PET-OMat-S (machine-learned potential) run on B1 SrS, external pressure of 8 GPa finished: lattice thermal conductivity (κ_xx + κ_yy + κ_zz)/3 at 300 K = 26.50 W/(m·K), average lattice thermal conductivity of the isotopically pure crystal at 300 K = 26.98 W/(m·K)
r²SCAN run on cubic ordered Ga0.25Al0.75As (No. 215) finished: effective mass of electrons = 0.16 m0
PBEsol run on orthorhombic PtCu2 (No. 71) finished: incompressibility = 203 GPa
PBE run on B2 MgAg, +1.6% (110) biaxial strain (remark: doubtful) finished: strain-induced change in total energy = 3.588 meV atom⁻¹
LDA run on tetragonal AuInBi (No. 129), at the lattice parameters of AuInSb finished: DOS within ~0.2 eV of E_F = 0.380 states/eV per atom
LDA run on Laves phase RbBi2 (remark: doubtful) finished: DOS within ~0.2 eV of E_F = 0.295 states/eV per atom
GW (G₀W₀@PBE) run on w-BN finished: calculated lowest direct bandgap = 10.26 eV [expt.: BN (hexagonal (layered), P63/mmc): smallest direct gap 6.42 eV (film, 300 K, photocurrent excitation spectroscopy)]
PBEsol run on orthorhombic Sc2InYN4 (No. 65) finished: minimum optical phonon frequency ω_min at the Γ point (imaginary modes negative) = 119.3 1/cm
PBEsol run on rock-salt ZrN, external pressure of 7.5 GPa finished: cell length a = 4.513 angstrom, mass density = 7.606 g/cc, average nearest-neighbor distance = 2.256 angstrom, shortest Zr nearest-neighbour distance = 2.256 angstrom, largest Zr–ligand distance in the first coordination shell = 2.256 angstrom, volume change = -2.599 % [expt.: ZrN (NaCl type, Fm-3m) at ambient pressure: density 7.349 g/cm³ (X-ray density); ZrN (fcc, Fm-3m) at ambient pressure: a = 4.6 Å]
GFN1-xTB (tight binding) run on hexagonal ordered Si0.5Ge0.5 (No. 187), -2.4% (10-10) biaxial strain finished: strain-induced change in total energy = 12.69 meV atom⁻¹, average in-plane stress (tensile positive) = -3.694 GPa
r²SCAN run on tetragonal RuO2 (No. 136) finished: ρ_ab (phonon-limited, 300 K) = 30.89 μΩ-cm, c-axis ρ_e-ph at 300 K = 36.62 μΩ-cm, EPC constant λ = 0.651, electronic mean free path at T = 300 K = 5.534 nm [expt.: resistivity 50 μΩ cm (approximate value), resistivity 36 μΩ cm (along c, 295 K, AC four-probe)]
PBE0@PBE run on B4 MgSe, -2% (0001) biaxial strain finished: calculated energy band gap = 4.34 eV [expt.: unstrained MgSe (zinc blende, F-43m): band gap 4.05 eV (300 K)]
LDA run on L12 TaCo3 (Pm-3m) finished: average volume per atom = 11.3 A^3/atom [expt.: volume 12.36 Å³/atom (diffraction)]
PBEsol run on tetragonal Hf2Pd (No. 139) finished: average volume per atom = 18.8 A^3/atom [expt.: volume 19.48 Å³/atom (diffraction)]
HSE06@PBE run on half-Heusler HfPtGe, +2% (110) biaxial strain finished: calculated energy band gap = 1.08 eV
PBEsol run on rhombohedral ordered Ga0.5In0.5N (No. 160) finished: average volume per atom = 13.4 A^3/atom